Computed values

PET-OMat-S (machine-learned potential) gives CaFe₂C₂ (I4/mmm, No. 139) a lowest optical phonon at the zone centre (negative if imaginary) of 117.2 cm⁻¹.

PBEsol predicts that HfMn₂Ni₉ (P4/mmm, No. 123) has a calculated band gap of 0.00 eV.

MACE-MPA-0 (machine-learned potential) gives ZnIn₂GeO₆ (P6̄m2, No. 187) (remark: without LO-TO splitting) a top optical phonon of 727 cm-1.

PBEsol gives MnCu2Zn (P4/mmm) (-1.5% biaxial strain in the (001) plane) a calculated band gap of 0.00 eV.

evGW0@PBEsol predicts that Sn₄H₈N₂S₂ (C2/c, No. 15) has a calculated band gap of 2.67 eV.

r2SCAN+SOC predicts that PtAu₂AgIn₂ (R3m, No. 160) has a calculated band gap of 0.00 eV.

PET-OMAD-S (machine-learned potential) gives ZrTi₅AlSb₂ (Amm2, No. 38) an energy of formation of -0.41 eV/atom.

r²SCAN predicts that B-Ta2O5 (C2/c) has a volume of 12.0 Å³/atom. In the lab, Ta2O5 (Pmmm) shows a volume of 12.73 Å³/atom (diffraction).